r²SCAN gives a substitutional Rb impurity at the Ba site in PtBaSi$_3$ (I4mm) (sublattice concentration 1/5) a N(E) within ~0.4 eV of E$_F$ of 0.315 states/eV per atom.
PET-OMat-S (machine-learned potential) gives Zn$_2$AuMn (P4/mmm) a minimum optical phonon frequency ω$_{min}$ at the Γ point (imaginary modes negative) of 67.46 cm-1.
GGA-PBE gives the (010) surface plane of Zn$_3$MgO$_4$ (Amm2) (thickness t = 4.0 Å) an E$_{surf}$ of 2.60 J/m^2.
GGA-PBEsol gives a substitutional W impurity at the Nb site in WC-type niobium nitride (P$\bar{6}$m2) (sublattice concentration 1/18) a substitution energy of 1.43 eV.
r2SCAN+rVV10 gives a sheet of Janus SnSSe (P3m1) (1 layer) (remark: doubtful) an ionization potential (IP) of 6.66 eV.
DFT-LDA predicts that the (11$\bar{2}$0) surface plane of AgBaAs (P6$_3$/mmc) (thickness t = 9.0 Å) has an ionization potential (IP) of 3.66 eV.
GGA-PBEsol gives Al$_2$ScGaB$_2$N$_6$ (Cm) a CBM effective mass of 0.92 mₑ.
GGA-PBEsol predicts that the (0001) surface plane of SnNi$_3$ (P6$_3$/mmc) (thickness t = 8.4 Å) has a theoretical E$_g$ of 0.00 eV. As measured, bulk SnNi3 (P63/mmc) has a band gap of 0 eV (metallic, no gap).
HSE06@PBE predicts that a free-standing 2D crystal of 2H-tin disulfide (P$\bar{3}$m1) (2 layers thick) has a theoretical lowest direct bandgap of 2.630 eV. Experimentally, bulk SnS2 (CdI2 type (C6), P-3m1) has a smallest direct gap of 2.88 eV (direct transition, optical absorption).
GGA-PBEsol gives the (010) surface of CoAgCu3 (Imm2) (3.6 Å film) a N(E) within ~0.2 eV of E$_F$ of 0.987 states/eV per atom, a spin polarisation near the Fermi level of -64.26 % and a highest spin magnetic moment among all atomic sites of 1.778 Bohr magnetons.
GGA-PBEsol predicts that La2Zr2O7 (Fd-3m) has a CBM effective mass of 0.96 mₑ.
r²SCAN predicts that a substitutional B impurity at the C site (site 2 of 2) in Si$_3$CGe$_2$ (Cm) (sublattice concentration 1/6) has a substitution energy of -0.69 eV.
GGA-PBEsol gives Co8As3P (Pm) (remark: doubtful) an E$_{form}$ of -0.31 eV/atom.
SevenNet-0 (machine-learned potential) gives a neutral Ge-site vacancy (site 7 of 10) in SnGe$_{10}$Si (Pm) (24-atom simulation cell, with respect to the elemental phases) an E$_f$ of 0.86 eV.
DFT-LDA predicts that Hf$_2$SnSiO$_8$ (P2) (remark: doubtful) has a hole eff. mass (directional harmonic avg.) of 1.933 mₑ.
GGA-PBE predicts that the (010) surface plane of NbTaSb$_2$ (Imm2) (thickness t = 11.1 Å) has an electron work function of 4.48 eV.
optB86b-vdW predicts that a neutral Sc-on-Al antisite (site 1 of 3) in ScAl3O6 (R3) (40-atom cell, from the pure elements) (remark: doubtful: it includes the strain energy of another functional's geometry) has an E$_f$ of -0.59 eV.
PBE+D3(BJ) gives a free-standing 2D crystal of GaInSSe (R3m) (thickness 1 layer) (remark: doubtful) an ionization potential (IP) of 5.91 eV.
DFT-LDA gives a free-standing 2D crystal of In$_6$TeS$_5$ (remark: doubtful: it includes the strain energy of another functional's geometry) a mixing enthalpy ΔH$_{mix}$ with respect to InTe and InS in the same 2D structure of 7.491 meV atom⁻¹.
GGA-PBE predicts that a substitutional Fe impurity at the Ru site in Al$_6$Cu$_2$Ru (P$\bar{3}$m1) (sublattice concentration 1/4) has a substitution energy of 0.82 eV.
PET-MAD-S 1.6+D3(BJ) (machine-learned potential) gives Al$_4$BSb$_5$ (Imm2) a shear modulus (VRH average) of 34.87 GPa, an E$_{VRH}$ of 87.68 GPa, a Poisson's ratio (Voigt–Reuss–Hill average) of 0.257, a Vickers hardness predicted by an empirical model of 5.266 GPa, a v$_L$ (polycrystal) of 4.841 km/s and a transverse acoustic velocity v$_T$ in polycrystalline form of 2.768 km/s.
revPBE predicts that the (100) surface plane of rutile tin dioxide (P4$_2$/mnm) (thickness t = 4.8 Å) has a theoretical lowest direct bandgap of 2.040 eV. Experiment gives bulk SnO2 (P42/mnm) a band gap of 3.5 eV (approximate).
vdW-DF-cx gives the (100) surface plane of NiIr$_2$Si$_6$ (I4/mmm) (thickness t = 5.9 Å) (remark: doubtful: it includes the strain energy of another functional's geometry) an E$_{surf}$ of 1.78 J/m^2.
HSE06@PBE gives a free-standing 2D crystal of BiSb$_3$Se$_2$Te$_4$ an electron affinity (EA) of 4.11 eV.